LiGaSnO4 (No. 91) by r2SCAN+rVV10 => formation energy per atom -2.1 eV per atom
BaAgP (P63/mmc) by DFT (r2SCAN) => calculated density 5.84 g/cm3, ΔE vs. competing phases -64 meV atom⁻¹, E_coh 3.65 eV per atom
RbLiZnO2 (C2/c) by DFT (r2SCAN) => net magnetic moment μ 0.0 μ_B/atom
ThRu3B2 (No. 191) by r2SCAN+rVV10 => net magnetic moment μ 0.0 μ_B/atom
Rh2TiAl (Fm-3m), (331) surface by DFT (r2SCAN) => surface energy per unit area 2.0 J m-2
NdGaO3 (Pnma) by DFT (r2SCAN) (remark: 4f moments left out) => net magnetic moment μ 0.0 μ_B/atom
BaCe2Rh6 (No. 164) by DFT (PBE) => formation energy per atom -0.5 eV per atom
GaAs doped to 10^17 cm⁻³ with zinc and grown at 800 °C with the anion chemical potential a fraction 0 of the way from the anion-poor to the anion-rich limit by HSE (33% exact exchange) defect energies with PBEsol corrections in mass action => log10 of the p-type carrier density in 1/cm³ 16.98
Ag3Bi5I12 (No. 146) by DFT (r2SCAN) => calculated density 5.74 g/cm3, ΔE vs. competing phases 40 meV atom⁻¹, E_coh 2.14 eV per atom
Ba3Al2Si2 (No. 71) by r2SCAN+rVV10 => cell volume per atom 31 Å3/atom [measured: volume = 29.86 Å³/atom (diffraction)]
Li5AgO3 (No. 12), compare: mixture by RPBE against the same mixture => RPBE formation energy with respect to the mixture of competing phases 26 meV atom⁻¹
YSBr (No. 59) by an estimate of Ce³⁺'s light (PBEsol ΔSCF and a learned potential's force constants, scaled to measurement) => predicted energy of the 5d–4f luminescence of Ce³⁺ 2.82 eV
delafossite CuAlO2 (No. 166) by hybrid DFT (HSE06) => calculated energy gap 3.5 eV
AgBiSCl2 (No. 63) by vdW-DF3-opt2 => cell volume per atom 24 Å3/atom [measured: volume = 24.02 Å³/atom (diffraction)]
AcRhSi3 (No. 107) by DFT (r2SCAN) => formation energy per atom -0.8 eV per atom
CuGa (P-3m1) by DFT (r2SCAN) => calculated density 7.85 g/cm3, ΔE vs. competing phases 99 meV atom⁻¹, E_coh 3.38 eV per atom, DOS(EF) 0.20 per eV per atom